Simulation summary

Crystal; Symmetry; System; Method; Remark; Result; experiment
WAgPtNi; I-4m2; -; DFT-PBEsol; -; resistivity at 300 K 37 μΩ cm; -
monoclinic Pt2WSnS4Se4; No. 12; -; vdW-DF-cx; doubtful: it includes the strain energy of another functional's geometry; formation energy -0.4 eV per atom; -
MgInI2Cl; P4/mmm; -; DFT-HSE06; -; "lattice constant a 5.890 Å; lattice constant c 4.800 Å; density 4.272 g/cm³; mean distance to the nearest neighbour 2.898 Å; mean distance from I to its 2 nearest neighbours 2.945 Å"; -
SrLaAu2Sb2; P-3m1; -; DFT-r2SCAN; -; resistivity at 300 K 177 μΩ cm; -
rhombohedral GaCdSbTe; No. 160; -; DFT-HSE06; -; computed band gap 0.7 eV; -
tetragonal PtLaGe2Si; No. 107; at the lattice parameters of LaNiGe2Si; DFT-r2SCAN; -; "density of states within about 0.2 eV of the Fermi level 0.245 states/eV per atom; Drude plasma energy (mean over directions) 4.880 eV; Drude plasma energy (in the basal plane) 5.567 eV; Drude plasma energy (along c) 3.076 eV; resistivity times mean free path, ρλ (mean over directions) 17.97 10⁻¹⁶ Ω m²; resistivity times mean free path, ρλ (in the basal plane) 14.14 10⁻¹⁶ Ω m²"; -
1T-HfS2; -; -; r2SCAN+D3(BJ); -; volume 22 Å³ per atom; -
tetragonal Zn4W2Ti5Zr; No. 139; -; DFT-PBEsol; -; volume 16 Å³ per atom; -
NbNS; Immm; -; DFT-PBEsol; -; bulk modulus 155 GPa; -
tetragonal GaNbY; No. 129; at the lattice parameters of YNbSi; DFT-PBEsol; -; "resistivity from phonons at 300 K (in the basal plane) 27.63 μΩ cm; resistivity from phonons at 300 K (along c) 75.10 μΩ cm; electron-phonon coupling constant λ 0.407; electrons' mean free path at 300 K 4.768 nm"; -
monoclinic ZrCaGeO5; No. 15; +1.6% (001) biaxial strain, out-of-plane dimension fixed; DFT-r2SCAN; -; static dielectric constant 23; -
cubic PbRhTiLi; No. 216; -; PET-OMAD-S+D3(BJ) (machine-learned potential); -; "longitudinal speed of sound in a polycrystal 4.505 km/s; transverse speed of sound in a polycrystal 2.154 km/s; elastic Debye temperature 291.6 K"; -
rhombohedral BeLiP; No. 166; -; r2SCANh; -; computed band gap 1.9 eV; -
RuGa2; Fddd; at 9 GPa; DFT-r2SCAN; -; computed smallest direct gap 1.227 eV; -
LiSr2BiO; P4/mmm; -; SevenNet-0+D3(BJ) (machine-learned potential); without LO-TO splitting; highest zone-center phonon frequency 286 cm⁻¹; -
monoclinic PbCaSr2S4; No. 10; -; DFT-PBEsol; -; formation energy -1.8 eV per atom; -
cubic RuMo; No. 221; -; DFT-PBEsol; -; computed band gap 0.0 eV; Mo0.5Ru0.5 (alloy): band gap = 0 eV (a metal, no gap)
B1 CdS; -; +1% uniaxial deformation along [111], cell otherwise fixed; PBE0; -; computed band gap 1.5 eV; unstrained CdS (P63mc): band gap = 2.42 eV
orthorhombic YTeBr; No. 59; ε_biax = +1% in the (001) plane; r2SCAN+rVV10; -; "energy relative to the unstrained cell 1.873 meV/atom; mean in-plane stress, positive in tension 0.871 GPa"; -
La3ZnIn2; P4/mmm; +1.5% biaxial strain in the (001) plane; DFT-r2SCAN; -; strain normal to the (001) plane -1.772 %; -
orthorhombic AlGaBAs3; No. 44; -; MACE-MPA-0 (machine-learned potential); -; lowest optical phonon at the zone centre (negative if imaginary) 75.26 cm⁻¹; -
trigonal Mg7CdS5Se3; No. 156; -; DFT-r2SCAN; without LO-TO splitting; highest zone-center phonon frequency 398 cm⁻¹; -
hexagonal AlCuCa; No. 189; -; OFR2; -; computed band gap 0.0 eV; -
tetragonal SrNa2AsF; No. 123; -; evGW0@r2SCAN; -; computed band gap 1.8 eV; -